First-principles data

As measured, Bi (R-3m) has a work function of 4.4 eV (average over several experimental determinations). According to DFT-PBEsol, the (0001) surface of rhombohedral Bi in R-3m (15.3 Å film) has a work function φ of 4.13 eV.
In the lab, undoped BP (F-43m) shows a band gap of 2.1 eV (indirect). At the GFN1-xTB (tight binding) level, a neutral P antisite on the B site (P_B) in zinc-blende BP in F-43m, cubic (32-atom cell) shows a theoretical maximum gap around the Fermi energy of 0.769 eV and a theoretical energy gap between occupied and unoccupied states of 0.065 eV.
According to DFT-r2SCAN, SnSi7C8 in F-43m has a bulk modulus B0 of 212 GPa.
According to PET-OMAD-S (machine-learned potential), a (11-20) slab of CuGa2SiN4 in P-6m2, hexagonal (4.8 Å film) has a γ_surf of 1.94 J/m².
At the DFT (LDA) level, Sb substituting for Se (site 3 of 3) in InGa3TeSe3 in P3m1 (1 in 12) shows a theoretical energy gap between occupied and unoccupied states of 0.000 eV.
At the PBE+D3(BJ) level, the (100) surface of Ga2Al3P2As3 in Imm2 (4.0 Å film) shows an ionization potential of 5.61 eV.
According to DFT (LDA), TaW in Cmmm, orthorhombic has a V/N of 16.1 Å^3/atom.
At the DFT-PBE level, a (0001) slab of D019 Mg0.75Cd0.25 (7.6 Å film) shows an average nearest-neighbour interatomic distance of 3.141 Å, a distance between the top and bottom atomic planes of the slab of 5.274 Å and a shortest interatomic distance d_min of 3.131 Å.
According to DFT-PBE, a (010) slab of TaNbCN in Cm, monoclinic (4.5 Å film) has a work function φ of 4.08 eV.
Experiment gives CsCdBr3 (P63/mmc) a formation enthalpy of -743 kJ/mol (powder, 298.1 K, solution calorimetry). At the PET-MAD-S 1.6 (machine-learned potential) level, CsCdBr3 in P63/mmc shows a ΔHf of -1.62 eV atom⁻¹.
At the r²SCAN+D3(BJ) level, a two-dimensional structure of WMoReS6 in Cm, monoclinic (2 layers) shows an energy of cleavage of 0.49 J/m².
At the DFT-PBE level, the (110) surface of WMoSi4 in Cmme (5.9 Å film) shows a γ_surf of 2.39 J/m².